## Sn₂CGe (P4̄m2, tetragonal)
PBEsol results
density of states within about 0.2 eV of the Fermi level: 0.115 states/eV per atom
shear modulus (Hill average): 37.44 GPa
Young's modulus (Hill average): 97.03 GPa
elastic constant C11: 127.2 GPa
elastic constant C12: 57.60 GPa
elastic constant C13: 59.24 GPa

## Cu₂AlBSe₄ (I4̄, tetragonal)
r2SCAN results
remark: without LO-TO splitting
top optical phonon: 539 cm⁻¹

## Ti₄In₃ (P6/mmm, hexagonal)
r2SCAN+D3(BJ) results
energy of formation: -0.10 eV per atom

## Tl₂TaSI₅ (I4mm, tetragonal)
MACE-MPA-0 (machine-learned potential) results
remark: doubtful: it relaxed to a cell whose proportions differ from the given one's by over 8%
energy of formation: -0.71 eV per atom

## Sr₂Cu₂InSi (P4mm, tetragonal), in the Sr₂Ir₂InSi lattice
PBEsol results
resistivity times mean free path, ρλ (along c): 51.30 10⁻¹⁶ Ω m²

## Hf₂N₂O (C2/m, monoclinic)
PBEsol0 results
lowest optical phonon at the zone centre (negative if imaginary): 101.4 cm⁻¹

## LuTi₂Co₃ (P4/mmm, tetragonal)
MACE-MPA-0 (machine-learned potential) results
volume: 14.6 Å³ per atom

## SrCaAlTaO₆ (F4̄3m, cubic)
r2SCAN results
mean electron mass: 0.82 electron masses

## Ta₆AlSi (Pm3̄, cubic)
HSE06 results
density of states within about 0.2 eV of the Fermi level: 1.066 states/eV per atom

## Mg2CdZnTe4 (P-4m2), at 1.5 GPa
r2SCAN results
volume: 31.7 Å³ per atom

## ordered Cs₀.₂Na₀.₈H (C2/m, monoclinic)
PBEsol results
mean electron mass: 0.72 electron masses

## TlLiCa₃O₄ (Cm, monoclinic)
DD-r2SCANH+SOC results
calculated band gap: 4.04 eV

## MgAl2S4 (P-42m)
LDA results
volume: 20.9 Å³ per atom
expt.: MgAl2S4 (Pnma): volume 19.10 Å³/atom (diffraction)

## SrMgNI (P3̄m1, trigonal)
PET-MAD-S 1.6 (machine-learned potential) results
lowest optical phonon at the zone centre (negative if imaginary): 47.48 cm⁻¹

## YZr2Rh3 (P4/mmm)
vdW-DF2 results
calculated band gap: 0.00 eV

## ordered AlP₀.₂₅As₀.₅Sb₀.₂₅ (Pmm2, orthorhombic)
MS1 results
volume: 24.0 Å³ per atom